How well do first-principles methods describe C8H10N8O4Zn2 (C2/c)?

Volume. In the lab it is 12.49 Å³/atom (293 K, diffraction). Calculations give 12.27 Å³/atom with r²SCAN+rVV10.